First-principles data

Compound & Symmetry & Case & Functional & Remark & Result & experiment \\
\hline
CoAg$_2$ScF$_7$ & Imma & - & PBE+U & - & volume 14.7 Å³/atom & - \\
CsCl-type PdAl & - & - & GGA-PBEsol & - & density 7.834 g/cm³; mean distance to the nearest neighbour 2.638 Å; lattice constant a 3.047 Å; mean distance from the Al site to its 8 nearest neighbours 2.638 Å & density 7.812 g/cm³ (cubic, phase stable above 1128 K, X-ray), a = 3.053 Å (B2, high-temperature phase, 560-700 C) \\
W$_2$S$_3$Te & Imm2 & +2.4% biaxial strain in the (010) plane, other dimensions held & PBE+D3(BJ) & - & hole mass (harmonic mean over directions) 0.778 m_e; energy relative to the unstrained cell 16.77 meV/atom; mean in-plane stress, positive in tension 5.600 GPa & - \\
NiPtCoFe & Pmmm & - & vdW-DF-C09 & - & density of states at the Fermi level 0.718 states/eV per atom; mean Fermi velocity 3.710 10⁵ m/s; spin polarisation near the Fermi level -29.78 %; largest spin moment on one atom 2.755 μB & - \\
SrCaTa2O6 & P4/mmm & - & GGA-PBE & - & density 7.343 g/cm³; mean distance to the nearest neighbour 2.189 Å; lattice constant a 5.718 Å; lattice constant c 4.049 Å; mean distance from the Ta site to its 6 nearest neighbours 2.023 Å & - \\
CsGa7 & R-3m & +1% uniaxial strain along [0001] & r²SCAN & - & density of states within about 0.4 eV of the Fermi level 0.186 states/eV per atom; energy relative to the unstrained cell 0.482 meV/atom; uniaxial stress, positive in tension 0.832 GPa & - \\
ScCuCs$_2$Cl$_6$ & P$\bar{3}$m1 & -1.5% biaxial strain in the (11-20) plane & GGA-PBEsol & - & energy relative to the unstrained cell 2.061 meV/atom; mean in-plane stress, positive in tension -0.665 GPa & - \\
WZrS$_4$ & P2/m & at 1.5 GPa & rev-vdW-DF2 & - & volume 18.8 Å³/atom & - \\
Ba$_2$SbNbSe$_6$ & P$\bar{3}$m1 & - & GGA-PBEsol & - & volume 28.6 Å³/atom & - \\
Fe$_2$ZnMgF$_{10}$ & C2 & - & optB88-vdW & not the ground state & volume 12.6 Å³/atom & - \\
rock salt VC & - & at 12 GPa & GGA-PBEsol & - & volume 8.5 Å³/atom & VC (Fm-3m) at ambient pressure: volume 9.14 Å³/atom (diffraction) \\
PbSnBi2 & R3m & - & LDA & - & density 9.958 g/cm³; mean distance to the nearest neighbour 3.124 Å; lattice constant a 4.269 Å; lattice constant c 23.58 Å; mean distance from the Sn site to its 6 nearest neighbours 3.116 Å & - \\
CaCu5-type Co$_5$Y & - & -1% biaxial strain in the (0001) plane & GGA-PBEsol & - & density of states within about 0.2 eV of the Fermi level 1.555 states/eV per atom; spin polarisation near the Fermi level -75.13 %; largest spin moment on one atom 1.444 μB; energy relative to the unstrained cell 2.121 meV/atom; mean in-plane stress, positive in tension -2.794 GPa & unstrained Co5Y (CaCu5 type, P6/mmm): ordered moment 1.74 μB (for Co, neutron diffraction) \\
MoW$_2$Si$_6$ & C2/m & - & r²SCAN & - & energy of formation -0.37 eV/atom & - \\
rock salt TaC & Fm$\bar{3}$m & - & GGA-PBEsol & - & elastic Debye temperature 584.5 K & Debye temperature 572 K (NaCl type, from elastic constants) \\
AlRuCo & F$\bar{4}$3m & on the lattice of CoCuAl & GGA-PBEsol & - & mean distance to the nearest neighbour 2.366 Å; mean distance from the Ru site to its 8 nearest neighbours 2.366 Å & - \\